DFT results

orthorhombic HgGdCsSe$_{3}$ (Cmcm) by rev-vdW-DF2 -> lattice constant a 4.288 Å, lattice parameter b 15.830 Å, cell parameter along the c axis 11.101 Å; vs experimental value: a = 4.276, b = 15.877, c = 11.114 Å (153 K, diffraction, on the paper's own axes)
pyrochlore Ti$_{2}$Yb$_{2}$O$_{7}$ by vdW-DF2 -> lattice constant a 10.276 Å; vs experimental value: a = 10.03 Å (cubic pyrochlore, 300 K, powder X-ray diffraction)